Computed values

## Ba2NbSnO6 (P4/mmm)
PBEsol results
remark: doubtful
density of states within about 0.4 eV of the Fermi level: 0.208 states/eV per atom

## ordered Mg0.5Cd0.25Zn0.25O (No. 123), Cl substitutional on O (next to 2 Cd and 4 Mg), 1 in every 16 substituted
r2SCAN results
calculated widest gap near the Fermi level: 0.890 eV
calculated gap between filled and empty levels: 0.000 eV

## In3 Sb1 (No. 25)
r2SCAN results
density of states within about 0.4 eV of the Fermi level: 0.396 states/eV per atom

## HfTiS4 (Pc), Cl substituting for S (site 4 of 4), 1 in 16
PBEsol results
remark: doubtful: the moment doesn't fit the electron count, so bands are partly filled on this k-mesh
net spin moment of the cell: 0.854 μB
largest spin moment on one atom: 0.467 μB

## C15 ZrCo2 (No. 227)
r2SCAN results
lattice constant a: 6.839 Å
experimental value: a = 6.9 Å (C15)

## ordered Hf0.5Ti0.5O2 (No. 11)
PBE+rVV10L results
calculated widest gap near the Fermi level: 3.142 eV
calculated gap between filled and empty levels: 3.142 eV
experimental value: Hf0.5Ti0.5O2 (orthorhombic, Pbcn): optical gap = 3.42 eV (nanostructure, nanocrystalline sputtered film, allowed indirect transition, optical transmission)

## As2 Ga3 Sb1 (No. 119), (100) facet, 6.2 Å slab
HSE06 results
ionization potential: 4.97 eV

## O2 Tc1 (No. 14), (010) facet, 4.8 Å slab
revPBE results
surface energy: 1.28 J/m2

## Al4 O8 Sn1 (No. 12), neutral Al vacancy defect (4-fold site), 26-atom host supercell, chemical potentials taken from the elemental phases
PBE+D3(BJ) results
remark: doubtful: it includes the strain energy of another functional's geometry
formation energy: 12.10 eV

## hexagonal-diamond Ge, (11-20) facet, H-terminated 6.0 Å slab
HSE06 results
calculated smallest direct gap: 3.040 eV

## AlIn3Ga2N6 (P1)
MACE-MPA-0+D3(BJ) (machine-learned potential) results
longitudinal speed of sound in a polycrystal: 6.058 km/s
transverse speed of sound in a polycrystal: 3.306 km/s
elastic Debye temperature: 465.0 K

## ordered In0.4Ga0.4Al0.2P (No. 160)
PBEsol results
bulk modulus: 76 GPa

## PdNiGeSi (Pmn21), (100) surface, 7.0 Å film
PBE results
density of states within about 0.2 eV of the Fermi level: 0.389 states/eV per atom

## La1 Mn2 Si2 (No. 139), (101) facet, 11.1 Å slab
r2SCAN results
remark: doubtful
work function: 4.63 eV

## PbFCl-type SrFBr
revPBE results
remark: doubtful: it includes the strain energy of another functional's geometry
formation energy: -2.94 eV/atom

## Li1 Na1 O6 Ta1 V1 (No. 146)
PET-MAD-S 1.6 (machine-learned potential) results
elastic constant C44: 36.54 GPa
highest zone-centre vibration of the computed cell: 915.1 cm⁻¹
energy of mixing from Li2TaVO6 and Na2TaVO6 in the R3 structure: 16.40 meV/atom

## Sn3Si8Ge (P31m), neutral Si vacancy (next to 1 Ge and 3 Sn), 36-atom cell, from the pure elements
PBEsol results
formation energy: 0.84 eV

## CsMnSb (P4/nmm)
LDA results
largest spin moment on one atom: 4.248 μB
experimental value: ordered moment = 4.31 μB (for Mn, at 10 K, by neutron diffraction)

## ordered Ga0.625Al0.375Se (No. 156), neutral Al vacancy defect (site 1 of 3), 48-atom host supercell, chemical potentials taken from the elemental phases
PBE+D3(BJ) results
formation energy: 2.36 eV

## Ga4AlAs5 (R3m), Ge substituting for Ga (site 3 of 4), 1 in 12
PBEsol results
remark: doubtful
lattice constant c: 49.32 Å

## zinc-blende CdSe (No. 216)
bond-order (force field) results
volume: 27.6 Å³/atom
experimental value: CdSe (P63mc): volume = 28.05 Å³/atom (diffraction)

## Mo1 Si6 W2 (No. 12), (100) facet, 7.8 Å slab
r2SCAN+SOC results
calculated band gap: 0.00 eV

## HfSSe (C2/m), sheet, 2 layers
PBE+D3(BJ) results
hole mass (harmonic mean over directions): 0.210 m_e

## Pb3 S2 Se1 (No. 164), (10-10) facet, 7.3 Å slab
PBEsol results
ionization potential: 5.12 eV

## Hf1 O2, thin film exposing the (100) face, approximately 10 Å thick
HSE06@PBE results
electron affinity: 2.91 eV

## B1 N1, thin film exposing the (110) face, approximately 9 Å thick
PBE results
lattice constant a: 2.562 Å
lattice constant b: 3.623 Å
mean distance to the nearest neighbour: 1.526 Å
height between the outermost atoms: 7.689 Å

## MgZnO2 (R3m), (11-20) surface, 9.8 Å film
PBE0@PBE results
electron affinity: 3.12 eV

## CuPt-ordered GaInAs2 (R3m), neutral In vacancy, 28-atom cell, from the pure elements
PET-OMAD-S (machine-learned potential) results
formation energy: 2.70 eV

## Ge6 Hf4 Ni3 Pt3 Zr2 (No. 25)
PET-OMat-S (machine-learned potential) results
shear modulus (Hill average): 67.41 GPa
Young's modulus (Hill average): 174.0 GPa
highest zone-centre vibration of the computed cell: 248.3 cm⁻¹
energy of mixing from Zr2NiPtGe2 and Hf2NiPtGe2 in the P-4m2 structure: -0.634 meV/atom

## SnSi5C4Ge2 (P3m1), Bi substituting for Si (site 4 of 5), 1 in 15
PBEsol results
density of states within about 0.4 eV of the Fermi level: 0.154 states/eV per atom

## Bi1 Ni3 Sn3 (No. 8)
LDA results
density of states within about 0.2 eV of the Fermi level: 0.461 states/eV per atom

## NaLiCl2 (R-3m)
HSE06@PBE results
calculated band gap: 6.95 eV